* In$_3$S$_4$ [I4$_1$/amd], point defect $\mathrm{Sn_{In}}$ (6-fold site), 1 in 12: r2SCAN lattice constant a 7.862 Å, lattice constant c 11.02 Å, mean distance from the doped site to its 6 nearest neighbours 2.850 Å, change in volume per atom 0.966 %
* AgHg$_2$BSe$_4$ [I-4]: r2SCAN lattice constant a 5.812 Å, lattice constant c 11.43 Å
* wurtz-stannite Cu$_2$HgSiS$_4$, point defect $\mathrm{Mn_{Si}}$, 1 in 4: r2SCAN lattice constant a 7.621 Å, lattice constant b 6.473 Å, lattice constant c 6.300 Å, mean distance from the doped site to its 4 nearest neighbours 2.286 Å, change in volume per atom 1.098 %
* TiPdSi [Pnma]: r2SCAN lattice constant a 6.334 Å, lattice constant b 3.771 Å, lattice constant c 7.385 Å; vs experiment: a = 6.324, b = 3.779, c = 7.394 Å (quoted from experiment, on the paper's own axes)
* Cs2MnSe2 [Ibam]: r2SCAN (remark: not the ground state) lattice constant a 7.591 Å, lattice constant b 14.47 Å, lattice constant c 6.780 Å; vs experiment: a = 7.589, b = 14.323, c = 6.684 Å (diffraction, on the paper's own axes)
* Cr$_3$Ni$_5$ [Cmmm]: r2SCAN (remark: doubtful) lattice constant a 7.116 Å, lattice constant b 7.226 Å, lattice constant c 3.535 Å
* Ti$_2$BrI$_5$ [Amm2]: r²SCAN+D3(BJ) (remark: doubtful: the cell's symmetry or starting geometry may have kept it from a lower structure) lattice constant a 6.605 Å
* BeP$_2$ [C2/c]: r2SCAN lattice constant a 10.05 Å, lattice constant b 10.05 Å, lattice constant c 7.917 Å, β of the conventional cell 108.4 °